Computed values

| formula | space group | functional | incompressibility [GPa] | experiment |
|---|---|---|---|---|
| Cs1 Li1 Se1 | P4/nmm | DFT-PBEsol | 21 | - |
| Ag2 Hg1 S1 Se3 Si1 | Cm | BEEF-vdW | 32 | - |
| Ga1 N8 Sc6 Y1 | Cmmm | DFT-PBEsol | 205 | - |
| In1 Ir7 | Fm-3m | DFT-PBEsol | 335 | - |
| zirconium(IV) sulfide | Fd-3m | PET-OMAD-S (machine-learned potential) | 43 | ZrS2 (P-3m1): bulk modulus = 32.7 GPa (powder, synchrotron XRD without pressure medium) |
| In1 Y1 | R-3m | DFT-PBEsol | 64 | - |
| As1 In2 Sb1 | P3m1 | DFT-PBEsol | 48 | - |
| AuInSn | P2/m | DFT-PBEsol | 64 | - |
| K2AuBrCl3 | Amm2 | MACE-MPA-0 (machine-learned potential) | 12 | - |
| LaPtSb | P3m1 | DFT-PBEsol | 96 | - |
| Ge3 Pd3 Ta1 Ti2 | Amm2 | DFT-PBEsol | 182 | - |
| Ge5 Pb4 Si1 | Cm | PET-OMat-S (machine-learned potential) | 40 | - |
| Al2 Ga3 Sc1 | P-3m1 | DFT-PBEsol | 81 | - |
| C1 Hf1 N3 Zr3 | Pm-3m | DFT-r2SCAN | 263 | - |
| NbZrCGe | P-6m2 | MACE-MPA-0 (machine-learned potential) | 178 | - |
| Al2 N3 Sc1 | I-4m2 | BEEF-vdW | 171 | - |